NbCo₃ in R3̄m
functional: optB86b-vdW
calculated band gap: 0.00 eV

Ga₂AlAs₃ in Cmc2₁, ordered Cmc21 structure with 33% unlike-atom pairs
functional: MACE-MPA-0 (machine-learned potential)
heat of formation: -0.40 eV per atom

WMn₂InB₄ in Pmmm
functional: RPA@PBEsol
remark: doubtful: it includes the strain energy of another functional's geometry
heat of formation: -0.19 eV per atom

Zr₃Fe₂Cu in Cmmm
functional: PET-OMat-S (machine-learned potential)
lowest optical phonon frequency at Γ (imaginary shown as negative): 54.10 cm⁻¹

MnHg₃Se₄ in P4̄3m, nonmagnetic calculation
functional: WC
N(E) within ~0.4 eV of EF: 0.621 states/eV per atom

KScSe2 in P3m1
functional: hybrid DFT (HSE06)
remark: doubtful
reciprocal of the direction-averaged inverse hole effective mass: 0.448 m₀

HfZrMoTiO₈ in P222, +1.6% strain along the [010] axis, no transverse cell relaxation
functional: r2SCAN+D3(BJ)
net magnetization: 0.17 μB per atom

Ga₂Al₄As₃N₃ in P3m1
functional: DFT (r2SCAN)
heat of formation: -0.58 eV per atom

Sr₄OSe₃ in P4/mmm
functional: r2SCAN-L
CBM effective mass: 0.48 m₀

URu3B2 in P6/mmm
functional: DFT (r2SCAN)
net magnetization: 0.23 μB per atom

TiWS₃Se in P3m1
functional: LAK
N(E) within ~0.4 eV of EF: 0.257 states/eV per atom

HgAlN₃O₆ in R3
functional: hybrid DFT (HSE06)
calculated density: 2.484 g/cm^3
average nearest-neighbor distance: 1.406 Å
a-axis lattice constant: 7.664 Å
cell parameter along the c axis: 14.41 Å
average distance from the Al site to its 6 nearest neighbors: 2.194 Å

AgZn₂GaO₄ in Ama2
functional: DFT (r2SCAN)
calculated density: 6.075 g/cm^3
average nearest-neighbor distance: 1.940 Å
a-axis lattice constant: 6.503 Å
cell length b: 6.560 Å
cell parameter along the c axis: 9.544 Å

V₂MoSi₂ in P4/mbm, same cell size and shape as Ta₂MoSi₂
functional: PET-OMat-S (machine-learned potential)
bulk modulus K: 108 GPa

Mg₂Cd₃SSe₄ in Imm2
functional: DFT (r2SCAN)
Hill-averaged shear modulus GH: 16.56 GPa
modulus of elasticity (Hill average): 44.99 GPa
ν (Hill average): 0.358
vL (polycrystal): 4.081 km/s
polycrystalline shear wave velocity: 1.918 km/s

La₄Ag₂CdGa in R3̄m, same cell size and shape as La₄Ag₂InGa
functional: DFT (r2SCAN)
average nearest-neighbor distance: 3.252 Å
average distance from the Cd site to its 14 nearest neighbors: 3.545 Å

WHf₃S₄Se₄ in Cc
functional: DFT (r2SCAN)
calculated density: 6.986 g/cm^3
average nearest-neighbor distance: 2.518 Å
a-axis lattice constant: 12.73 Å
cell length b: 7.196 Å
cell parameter along the c axis: 12.72 Å
lattice angle β of the conventional cell: 108.4 deg

AlB₄N₅ in I4̄m2
functional: DFT (PBEsol)
remark: without LO-TO splitting
highest Γ-point phonon frequency: 1189 cm⁻¹

Sc₂FeZn₄Ge₂ in I4/mmm, opposite spins on successive (001) layers
functional: hybrid DFT (HSE06)
net magnetization: 0.00 μB per atom

TaWIr₆ in P6̄m2, ε_biax = +1% in the (0001) plane
functional: DFT (PBEsol)
atomic volume: 14.7 Å^3/atom

In₂AlBSb₄ in Amm2
functional: TPSS
N(E) within ~0.2 eV of EF: 0.065 states/eV per atom

2H-WS2 in P63/mmc, +2.4% shear strain between [1-100] and [0001]
functional: HSE06+D3
average nearest-neighbor distance: 2.390 Å
minimum first-shell coordination distance d_min of W: 2.390 Å
first-shell W bond distance (max.): 2.392 Å

PdPt₂NiGe₂ in P3m1, +3% uniaxial strain parallel to [11̄00]
functional: DFT (r2SCAN)
atomic volume: 15.2 Å^3/atom

K₂AgAuSe₂ in C2/m
functional: DFT (r2SCAN)
heat of formation: -0.83 eV per atom

MnFe₆Al₅ in Cmmm
functional: DFT (PBEsol)
remark: doubtful
net magnetization: 0.38 μB per atom

stillwellite-type barium borophosphate
functional: DFT-LDA
atomic volume: 12.3 Å^3/atom
measured: volume 12.75 Å³/atom (diffraction)

HfZr₂Ru₄Ge₂Si₂ in Immm
functional: PET-OMat-S (machine-learned potential)
bulk modulus K: 180 GPa

LiFeI₄ in P2/m
functional: r2SCAN+rVV10
remark: doubtful: the gap is so narrow that the bands may be crossed or inverted
calculated band gap: 0.08 eV

NbCr₂MnO₈ in Cm
functional: HSE03
largest on-site spin moment: 2.753 μ_B

Hf₄CuAg₃Ge₈ in I4̄2m
functional: BEEF-vdW
remark: doubtful: it includes the strain energy of another functional's geometry
heat of formation: -0.24 eV per atom

GaVSe₄ in P2₁2₁2
functional: DFT (PBEsol)
calculated band gap: 0.00 eV

C₁₀H₁₀F₆IN₂P in C2/m
functional: HSE06+D3(BJ)
remark: doubtful
CBM effective mass: 2.29 m₀